NaAs (space group P4/mmm) was studied in PET-OMat-S (machine-learned potential), where its Debye temperature ΘD from the average sound velocity equals 322.5 K.

W2Se3S (space group Cm) (+3% biaxial strain in the (100) plane) was studied in LDA (remark: doubtful), where its conduction-band effective mass equals 0.45 m_0.

Within PBE, YPbPO (space group P4/mmm) is found to have an elastic stiffness c13 of 39.74 GPa, an elastic stiffness c33 of 105.3 GPa, an elastic stiffness c44 of 29.57 GPa, a νH of 0.268, a longitudinal wave velocity of the polycrystalline aggregate of 4.380 km/s and a transverse elastic wave velocity in the polycrystal of 2.465 km/s.

InTi (space group R-3m, no. 166) was studied in MACE-MPA-0 (machine-learned potential), where its E_form equals 0.0 eV/atom.

MgZn2O3 (space group Cm) (+2% uniaxial strain along [010]) was studied in PBE, where its direction-averaged hole mass mh (harmonic mean) equals 0.690 m_0, its strain energy per atom equals 1.760 meV per atom and its uniaxial tensile stress (negative in compression) equals 2.365 GPa.

Within PET-MAD-S 1.6 (machine-learned potential), WZrTe8 (space group P422, no. 89) (biaxial ε∥ = +1%, (110) plane) is found to have a strain energy per atom of 1.414 meV per atom and an average in-plane normal stress (+ tensile, − compressive) of 0.700 GPa.

Within PBE+U, FeInCs2F6 (space group Fm-3m, no. 225) is found to have a lattice parameter a of 9.311 Å.

A15 V3Ge (space group Pm-3n, no. 223) (uniaxial ε_[111] = +3%, ε⊥ = 0) was studied in TPSS, where its electronic DOS in a window of about ±0.2 eV centered on the Fermi energy equals 1.479 states/eV per atom.

As measured, unstrained CdCl2 (R-3m) has a volume of 24.94 Å³/atom (diffraction). CdCl2 (space group R-3m, no. 166) (biaxial ε∥ = -1%, (0001) plane) was studied in LDA, where its mean atomic volume equals 23 Å³/atom.

GeSSe (space group P3m1, no. 156) (biaxial ε∥ = -1.6%, (0001) plane) was studied in RPBE+D3, where its strain energy per atom equals 5.756 meV per atom and its average in-plane normal stress (+ tensile, − compressive) equals -2.497 GPa.

ZrWO5 (space group Pm) (+1% biaxial strain in the (001) plane) was studied in rev-vdW-DF2, where its mean atomic volume equals 14 Å³/atom.

MgSrSeTe (space group R3m, no. 160) was studied in PET-OMat-S (machine-learned potential), where its G_Hill equals 20.18 GPa, its Young's modulus (Voigt–Reuss–Hill average) equals 52.25 GPa, its elastic stiffness c11 equals 64.95 GPa, its elastic stiffness c12 equals 32.74 GPa, its elastic stiffness c13 equals 27.97 GPa and its elastic stiffness c33 equals 73.97 GPa.